First-principles data

Formula  Space group  Case  Theory  Atomic volume [Å³ per atom]  lab value
YSiGe  #194  -  PET-OMat-S (machine-learned potential)  20.5  -
Mo2ZnC  #166  -  r2SCAN  13.3  -
CdMg4S2Se3  Imm2  -  r²SCAN0  25.1  -
La4RhLi2In  #166  -  PBEsol  26.1  -
Mg3IrO6  #148  -  PET-OMat-S (machine-learned potential)  11.2  -
CsLiHgF6  #149  -  PET-MAD-S 1.6 (machine-learned potential)  18.6  -
YAgCuCd  #216  -  MACE-MPA-0 (machine-learned potential)  20.5  -
IrAu7  #225  -  r2SCAN  17.1  -
La2CoPt3Ge4  #115  ↑↓↑↓ spin stacking of (001) planes  PBEsol  18.6  -
CaCo2Ge2  I4/mmm  -  r2SCAN  15.9  -
InGeP  P63mc  -  PBEsol  21.0  -
PbSi5Ge6  #156  at a pressure of 1.5 GPa  MACE-MPA-0 (machine-learned potential)  22.8  -
TaPd7  #225  -  EAM (force field)  15.2  -
Ti3MoSi4  #47  (001)-plane biaxial strain: +3%  r2SCAN  14.9  -
AuRh7  #225  under uniaxial strain of -1.2% in the [110] direction  GFN1-xTB (tight binding)  14.7  -
TiSn2S5Se  #8  -  HSE06+D3  22.8  -
A15 V3Au  -  (111)-plane biaxial strain: -0.75%  PET-MAD-S 1.6 (machine-learned potential)  14.1  unstrained V3Au (Pm-3m): volume = 15.57 Å³/atom (diffraction)
Fe2PtNi9  #65  under uniaxial strain of +3% in the [001] direction  EAM (force field)  11.2  -
C2N2S3  #62  -  HSE06+D3  20.5  volume = 20.20 Å³/atom (diffraction)
cubic perovskite BaNbO3  Pm-3m  -2% biaxial strain in the (110) plane  r2SCAN  13.5  unstrained BaNbO3 (Pm-3m): volume = 13.18 Å³/atom (diffraction)
In2Al3As3Sb2  Imm2  +0.5% biaxial strain in the (001) plane  HSE06  27.6  -
C5H6N2O5  #2  -  PET-OMAD-S+D3(BJ) (machine-learned potential)  9.1  volume = 9.51 Å³/atom (298 K, diffraction)
Cd3SnSeTe3  #160  -  LDA  26.2  -
LaCuGe  #187  (0001)-plane biaxial strain: +0.75%  vdW-DF3-opt1  21.5  -